Compound	Space group	System	Functional	Remark	Result	lab value
r-BN	R3m	-	rev-vdW-DF2	-	atomic volume 9 Å³ per atom	BN (F-43m): volume = 5.91 Å³/atom (diffraction)
rhombohedral YTaMo3W	R3m	-	GGA-PBEsol	-	calculated E_g 0.0 eV	-
monoclinic Li4GeSiS6	Cm	-	HSEsol	-	calculated E_g 3.3 eV	-
cubic Cr3Si	Fm-3m	Ni_Cr (next to 4 Cr and 4 Si), 1 in 24	GGA-PBEsol	doubtful	a 5.639 Å; ⟨d⟩ from the doped site to its 8 NNs 2.470 Å; per-atom volume change ΔV/V_0 0.012 %	-
tetragonal AlSb	I-4m2	-	PET-OMAD-S (machine-learned potential)	-	atomic volume 23 Å³ per atom	AlSb (F-43m): volume = 28.86 Å³/atom (diffraction)
rhombohedral CdCl2	R-3m	freestanding sheet, 3 layers	HSE06@PBE	-	calculated E_g 4.9 eV	bulk CdCl2 (R-3m): band gap = 6.4 eV (single crystal, near-normal-incidence reflectance)
trigonal LaAgZnAs2	P3m1	-	PET-MAD-S 1.6 (machine-learned potential)	-	enthalpy of formation -0.8 eV per atom	-
(001) triclinic La3SiI5 surface	P-1	9.1 Å film	HSE	-	valence band maximum below the vacuum level 4.3 eV	-